DFT results

| formula | space group | system | functional | remark | result | measured |
|---|---|---|---|---|---|---|
| SrTiO3 | P21/m | (100) surface, 16.1 Å film | DFT (PBEsol) | - | ionization potential 5.62 eV | SrTiO3 (cubic perovskite, Pm-3m): ionisation energy = 7.5 eV ((001) face, photoelectron spectroscopy) |
| Ga4NPAs2 | I-42m | (100) surface, 13.3 Å film | hybrid DFT (HSE06) | - | ionization potential 4.87 eV | - |
| Ta4Rh5 | - | thin (100)-oriented layer, about 8 Å thick ({110} on the underlying cubic axes), with Co for the outermost Rh | hybrid DFT (HSE06) | doubtful | magnetization M 0.35 Bohr magnetons per atom | - |
| Ba3Ag4In2 | C2/m | - | DFT (r2SCAN) | - | average distance from Ag to its 4 nearest neighbors 3.040 angstrom | - |
| CoAlCl6 | - | zinc on the cobalt site (Zn_Co) in a sheet, 1 in 4 | MACE-MPA-0 (machine-learned potential) | - | substitution energy E_sub -1.51 eV | - |
| Au3Zn5Cu3 | Cm, monoclinic | - | optPBE-vdW | doubtful: it includes the strain energy of another functional's geometry | energy of mixing ΔE_mix (reference states: Au3Cu8 and Au3Zn8, both in space group C2/m) -49.47 meV atom⁻¹ | - |
| α-gallium oxide | - | gold on the gallium site (Au_Ga), 25% Au | DFT (PBEsol) | doubtful | calculated widest DOS gap near the Fermi level EF 0.720 eV | undoped Ga2O3 (α, corundum, R-3c): band gap = 5.1 eV |
| Ta4N5 | I4/m, tetragonal | lead on the tantalum site (Pb_Ta), 1 in 16 | r2SCAN+SOC | - | average DOS within approximately ±0.4 eV of the Fermi level 0.197 states/eV per atom | - |
| Pt4Ni5 | I4/mmm, tetragonal | - | SevenNet-0 (machine-learned potential) | - | elastic stiffness c44 128.4 GPa; Poisson's ratio (Hill) 0.356; vL (polycrystal) 4.568 km/s; polycrystalline transverse sound velocity 2.158 km/s; θD from the mean sound velocity 307.1 K | - |
| Cs2AgF5 | P4/mmm, tetragonal | - | HISS | - | calculated widest DOS gap near the Fermi level EF 3.768 eV; calculated HOMO-LUMO energy gap ΔEHL 2.397 eV | - |
| Sr2SbSnP | P2_1/m, monoclinic | - | DFT (r2SCAN) | - | CBM effective mass 0.20 m_e | - |
| Mn2CoO6 | - | iron on the manganese site (Fe_Mn) in a sheet, 1 in 8 | HISS | doubtful: the cell isn't fully relaxed | calculated widest DOS gap near the Fermi level EF 2.480 eV; calculated HOMO-LUMO energy gap ΔEHL 2.480 eV; total spin magnetic moment of the cell 27 μB; highest spin moment of any atom 2.971 μB | - |
| K2Pb2Ge2O7 | P-3, trigonal | - | HISS | - | calculated widest DOS gap near the Fermi level EF 4.614 eV; calculated HOMO-LUMO energy gap ΔEHL 4.614 eV | - |
| CdZnIn4O8 | R3m, rhombohedral | neutral indium vacancy (V_In) (6-fold site), 28-atom cell, from the pure elements | DFT (PBEsol) | - | formation energy 8.37 eV | - |
| LaRh2P2 | P4/nmm, tetragonal | (100) face, 10.4 Å film | r2SCAN+SOC | - | work function Φ 3.88 eV | - |
| YMnGe | - | (001) film, about 14 Å thick (on the ordered crystal's own axes), with La for the outermost Y | hybrid DFT (HSE06) | - | average DOS within approximately ±0.2 eV of the Fermi level 0.327 states/eV per atom; spin polarisation of the electronic states near the Fermi level -5.12 %; highest spin moment of any atom 3.906 μB | - |
| MoAl5 | R-3c, rhombohedral | bismuth on the molybdenum site (Bi_Mo), 1 in 8 | DFT (r2SCAN) | - | a 4.946 angstrom; c 26.58 angstrom; average distance from the impurity site to the 12 nearest atoms 2.962 angstrom; lattice volume change on a per-atom basis 3.247 % | - |
| CoFe | Pm-3m, cubic | - | DFT (PBEsol) | - | average DOS within approximately ±0.2 eV of the Fermi level 0.819 states/eV per atom; Fermi velocity averaged over the Fermi surface 3.235 10⁵ m/s; spin polarisation of the electronic states near the Fermi level -67.12 %; highest spin moment of any atom 2.683 μB; magnetocrystalline anisotropy K per atom (K > 0 for an easy axis) 0.000 meV atom⁻¹; magnetocrystalline anisotropy energy density (positive for an easy axis) 0.000 MJ/m³ | ordered moment = 3.05 μB (ordered CsCl type, for Fe, approximate); Fe0.5Co0.5 (alloy): magnetic anisotropy constant = -0.0068 MJ/m³ (293 K, K1) |
| YGe2NbO8 | I-4m2 | Al substituting for Ge (site 1 of 2), 1 in 8 | DFT (r2SCAN) | - | substitution energy E_sub -1.48 eV | - |
| CoGe2 | - | (100) film, about 7 Å thick, with Ni for the outermost Co | HISS+SOC | - | calculated bandgap energy 0.00 eV | - |
| Ag2ZrCl6 | R-3, rhombohedral | (0001) face, 17.5 Å film | HSE12s | - | ionization potential 8.35 eV | - |
| MgScNb2N4 | P2/m, monoclinic | carbon on the nitrogen site (C_N) (next to 2 Mg, 3 Nb and 1 Sc), 1 in 16 | AM05 | doubtful: it includes the strain energy of another functional's geometry | substitution energy E_sub 2.32 eV | - |
| Zr10In3Bi3 | P-62m, hexagonal | neutral zirconium-on-bismuth antisite defect (Zr_Bi), 32-atom cell, from the pure elements | r2SCAN+SOC | doubtful: it includes the strain energy of another functional's geometry | formation energy 1.55 eV | - |
| CaIr2GaSi | P4/nmm | - | SCAN+rVV10 | - | calculated bandgap energy 0.00 eV | - |